First-principles data

Calculations on WRbCs₂F₆ (No. 225) with r2SCAN (remark: without LO-TO splitting) yield a highest Γ-point phonon frequency of 537 cm-1. With PET-MAD-S 1.6 (machine-learned potential), we obtain for HfCd₂O₄ (No. 12) (+0.75% biaxial strain in the (001) plane) (remark: without LO-TO splitting) a highest Γ-point phonon frequency of 685 cm-1. With r2SCAN, we obtain for MgSe₂ (No. 166) (+3.6% biaxial strain in the (0001) plane) (remark: without LO-TO splitting) a highest Γ-point phonon frequency of 281 cm-1. Calculations on rhombohedral barium bismuthate (+2.25% biaxial strain in the (11-20) plane) with PBEsol (remark: doubtful: the cells may differ in a second way, such as a distortion that only some of them made, so their differences needn't come from the stated change; without LO-TO splitting) yield a highest Γ-point phonon frequency of 470 cm-1. As measured, unstrained BaBiO3 (monoclinic distorted perovskite, C2/m) has a highest zone-centre phonon of 570 cm⁻¹ (Raman scattering). Calculations on TiS₂ (titanium disulfide) (No. 186) (+2.4% biaxial strain in the (0001) plane) with LDA (remark: without LO-TO splitting) yield a highest Γ-point phonon frequency of 382 cm-1. With r2SCAN, we obtain for GaIn₂P₂As (No. 8) (remark: without LO-TO splitting) a highest Γ-point phonon frequency of 352 cm-1. Calculations on CuZnScSe3 (Cm) with r2SCAN (remark: without LO-TO splitting) yield a highest Γ-point phonon frequency of 293 cm-1. Calculations on BiLuO₃ (No. 148) (at 4 GPa) with PBEsol (remark: without LO-TO splitting) yield a highest Γ-point phonon frequency of 567 cm-1. With PBEsol, we obtain for BeSrBaAs₂ (No. 36) (remark: without LO-TO splitting) a highest Γ-point phonon frequency of 503 cm-1. Calculations on CoHf₃ (No. 123) with HSE06 (remark: without LO-TO splitting) yield a highest Γ-point phonon frequency of 164 cm-1. Calculations on BeZn3S3Te (P3m1) with r2SCAN (remark: without LO-TO splitting) yield a highest Γ-point phonon frequency of 578 cm-1. With PBEsol, we obtain for ordered Cd₀.₂Zn₀.₈S₀.₈Te₀.₂ (No. 160) (remark: without LO-TO splitting) a highest Γ-point phonon frequency of 333 cm-1. Calculations on ZnBaOTe (No. 186) with r2SCAN (remark: without LO-TO splitting) yield a highest Γ-point phonon frequency of 573 cm-1. With HSE06, we obtain for Cs₄PI (No. 166) (remark: without LO-TO splitting) a highest Γ-point phonon frequency of 178 cm-1. With PBEsol, we obtain for C40 CrSi2 (P6222) (at 10 GPa) (remark: without LO-TO splitting) a highest Γ-point phonon frequency of 515 cm-1. Measurements on CrSi2 (P6222) find a highest zone-centre phonon of 456 cm⁻¹ (the highest Raman-active mode, at 295 K, by Raman spectroscopy, on a single crystal). Calculations on two-layer pseudowollastonite (calcium metasilicate) (No. 15) (+1.2% uniaxial strain along [001]) with r2SCAN (remark: without LO-TO splitting) yield a highest Γ-point phonon frequency of 1167 cm-1.